Compound	Symmetry	Case	measured	Method	Result
Zr2AuAl	P4/mmm	-	-	DFT-r2SCAN	electric field gradient Vzz at Au -13.7 ×10²¹ V/m²; η of the EFG at Au 0.00
KMnCl3 (potassium manganese chloride)	Pnma	-	Néel temperature = 100 K (roughly)	r2SCAN+U	TN 2.5 K; magnetic ordering temperature in the mean-field approximation 12 K
Ca8Au2N3	C2/m	197Au Mössbauer spectrum	-	DFT-r2SCAN	quadrupole splitting ΔEQ of Au 0.53 mm/s; electric field gradient Vzz at Au 5.00 ×10²¹ V/m²; η of the EFG at Au 0.17
K2CeNp2S6	C2/m	-	-	r2SCAN+rVV10	calculated band gap with SOC 0.14 eV